DFT results

Calculations on Ca₂SiB₂O₇ (C2/c) with G0W0 with the Bethe-Salpeter equation (from r2SCAN) (remark: estimated for the indirect exciton, with the direct one at 7.40 eV) yield a theoretical G0W0+BSE optical gap of 7.27 eV.

With G0W0 with the Bethe-Salpeter equation (from r2SCAN), we obtain for cubic perovskite CsCaF3 (Pm-3m) a theoretical G0W0+BSE optical gap of 10.18 eV, a G0W0-BSE energy of the first direct exciton of 10.18 eV and a theoretical excitonic binding energy entering the optical bandgap of 1.22 eV.

Calculations on alpha-BiB3O6 (C2) with G0W0 with the Bethe-Salpeter equation (from r2SCAN) (remark: estimated for the indirect exciton, with the direct one at 5.92 eV) yield a theoretical G0W0+BSE optical gap of 5.30 eV. In the lab, it shows a band gap of 4.55 eV (single crystal).

Calculations on LuGaN₂ (P3m1) with G0W0 with the Wannier-Mott model (from r2SCAN) (remark: with the Wannier-Mott model standing in for that equation) yield a theoretical G0W0+BSE optical gap of 2.90 eV.

With G0W0 with the Wannier-Mott model (from r2SCAN), we obtain for LiZn₂AlS₄ (Pmn2₁) (remark: with the Wannier-Mott model standing in for that equation) a theoretical G0W0+BSE optical gap of 4.64 eV.

With G0W0 with the Bethe-Salpeter equation (from r2SCAN), we obtain for SrHf(BO3)2 (R-3) (remark: estimated for the indirect exciton, with the direct one at 7.06 eV) a theoretical G0W0+BSE optical gap of 6.96 eV.

Calculations on Rb₂OSeCl₄ (Cmcm) with G0W0 with the Bethe-Salpeter equation (from r2SCAN) (remark: estimated for the indirect exciton, with the direct one at 4.01 eV) yield a theoretical G0W0+BSE optical gap of 3.84 eV.

Calculations on aluminium orthoborate (P2₁/c) with G0W0 with the Bethe-Salpeter equation (from r2SCAN) yield a theoretical G0W0+BSE optical gap of 9.25 eV, a G0W0-BSE energy of the first direct exciton of 9.25 eV and a theoretical excitonic binding energy entering the optical bandgap of 0.63 eV.

With G0W0 with the Bethe-Salpeter equation (from r2SCAN), we obtain for K₄BeP₂ (R3̄m) a theoretical G0W0+BSE optical gap of 2.17 eV, a G0W0-BSE energy of the first direct exciton of 2.19 eV and a theoretical excitonic binding energy entering the optical bandgap of 0.33 eV.

Calculations on LaNb3O6 (P-62m) with G0W0 with the Wannier-Mott model (from r2SCAN) (remark: estimated for the indirect exciton, with the direct one at 2.42 eV, and with the binding by the Wannier-Mott model) yield a theoretical G0W0+BSE optical gap of 1.85 eV.

Calculations on LuInN₂ (R3̄m) with G0W0 with the Wannier-Mott model (from r2SCAN) (remark: with the Wannier-Mott model standing in for that equation, estimated for the indirect exciton, with the direct one at 2.71 eV) yield a theoretical G0W0+BSE optical gap of 2.41 eV.

Calculations on lithium beryllium phosphate (Pna2₁) with G0W0 with the Bethe-Salpeter equation (from r2SCAN) yield a theoretical G0W0+BSE optical gap of 8.96 eV, a G0W0-BSE energy of the first direct exciton of 9.04 eV and a theoretical excitonic binding energy entering the optical bandgap of 1.22 eV.

With G0W0 with the Bethe-Salpeter equation (from r2SCAN), we obtain for LuB3O6 (Pca21) (remark: estimated for the indirect exciton, with the direct one at 7.74 eV) a theoretical G0W0+BSE optical gap of 7.57 eV.

With G0W0 with the Bethe-Salpeter equation (from r2SCAN), we obtain for Rb2SiS3 (C2/m) a theoretical G0W0+BSE optical gap of 3.98 eV, a G0W0-BSE energy of the first direct exciton of 4.07 eV and a theoretical excitonic binding energy entering the optical bandgap of 1.16 eV.

With G0W0 with the Bethe-Salpeter equation (from r2SCAN), we obtain for potassium acid sulfate (P2₁2₁2₁) a theoretical G0W0+BSE optical gap of 8.31 eV, a G0W0-BSE energy of the first direct exciton of 8.35 eV and a theoretical excitonic binding energy entering the optical bandgap of 1.44 eV.

Calculations on sodium tetrathiotantalate (P4̄2₁c) with G0W0 with the Bethe-Salpeter equation (from r2SCAN) yield a theoretical G0W0+BSE optical gap of 3.26 eV, a G0W0-BSE energy of the first direct exciton of 3.26 eV and a theoretical excitonic binding energy entering the optical bandgap of 0.62 eV.

Calculations on ordered TiNBr₀.₅Cl₀.₅ (Pc) with G0W0 with the Bethe-Salpeter equation (from r2SCAN) yield a theoretical G0W0+BSE optical gap of 3.21 eV, a G0W0-BSE energy of the first direct exciton of 3.27 eV and a theoretical excitonic binding energy entering the optical bandgap of 0.55 eV.

With G0W0 with the Bethe-Salpeter equation (from r2SCAN), we obtain for K₂CaP₄O₁₂ (I4̄) (remark: estimated for the indirect exciton, with the direct one at 8.46 eV) a theoretical G0W0+BSE optical gap of 8.32 eV.

With G0W0 with the Wannier-Mott model (from r2SCAN), we obtain for LiBaP (P6̄m2) (remark: with the Wannier-Mott model standing in for that equation) a theoretical G0W0+BSE optical gap of 1.49 eV.

Calculations on BaGeN₂ (Cmce) with G0W0 with the Wannier-Mott model (from r2SCAN) (remark: with the binding by the Wannier-Mott model) yield a theoretical G0W0+BSE optical gap of 3.57 eV.

With G0W0 with the Bethe-Salpeter equation (from r2SCAN), we obtain for lithium orthothiophosphate (I4̄2m) a theoretical G0W0+BSE optical gap of 4.18 eV, a G0W0-BSE energy of the first direct exciton of 4.18 eV and a theoretical excitonic binding energy entering the optical bandgap of 0.88 eV.

With G0W0 with the Bethe-Salpeter equation (from r2SCAN), we obtain for cotunnite (PbCl2) (Pnma) (remark: estimated for the indirect exciton, with the direct one at 5.30 eV) a theoretical G0W0+BSE optical gap of 5.19 eV. Measurements on it find a band gap of 4.86 eV (probably a direct gap, at an unstated temperature, from optical spectra, on microcrystals embedded in NaCl).

Calculations on Ba2MgB6O12 (R-3) with G0W0 with the Bethe-Salpeter equation (from r2SCAN) (remark: estimated for the indirect exciton, with the direct one at 7.54 eV) yield a theoretical G0W0+BSE optical gap of 7.18 eV. When Ba2MgB6O12 (R-3) is measured, the optical gap is 6.97 eV (single crystal, UV transmission cut-off).

With G0W0 with the Bethe-Salpeter equation (from r2SCAN), we obtain for BaB2S2O10 (P3221) a theoretical G0W0+BSE optical gap of 8.44 eV, a G0W0-BSE energy of the first direct exciton of 8.44 eV and a theoretical excitonic binding energy entering the optical bandgap of 1.20 eV.

With G0W0 with the Wannier-Mott model (from r2SCAN), we obtain for olivine-type Mg₂SiS₄ (Pnma) (remark: with the binding by the Wannier-Mott model) a theoretical G0W0+BSE optical gap of 4.74 eV.

With G0W0 with the Bethe-Salpeter equation (from r2SCAN), we obtain for Cs₂CaCl₄ (I4/mmm) a theoretical G0W0+BSE optical gap of 7.25 eV, a G0W0-BSE energy of the first direct exciton of 7.35 eV and a theoretical excitonic binding energy entering the optical bandgap of 1.05 eV.

Calculations on magnesium silicofluoride (R3̄) with G0W0 with the Bethe-Salpeter equation (from r2SCAN) yield a theoretical G0W0+BSE optical gap of 11.85 eV, a G0W0-BSE energy of the first direct exciton of 11.85 eV and a theoretical excitonic binding energy entering the optical bandgap of 1.84 eV.